Simulation summary

crystal & system & theory & volume [Å³/atom] & experimental value \\
\hline
β′-MoO$_{3}$ & -2% biaxial strain in the (001) plane & r2SCAN & 13.0 & unstrained MoO3 (P21/c): volume 13.34 Å³/atom (diffraction) \\